Computed values

Compound & Symmetry & Case & Functional & Average volume per atom [Å3/atom] & experiment \\
\hline
ordered Cd0.75Zn0.25Se0.75Te0.25 & Cm & - & r²SCAN & 28.7 & - \\
T′-La2CuO4 & - & +3% biaxial strain in the (110) plane & GGA-PBEsol & 14.6 & unstrained La2CuO4 (Cmce): volume = 13.63 Å³/atom (diffraction) \\
ordered In0.5Ga0.25Al0.25Te & C2 & - & r²SCAN & 33.8 & - \\
MoSTe & F-43m & - & r²SCAN & 22.8 & - \\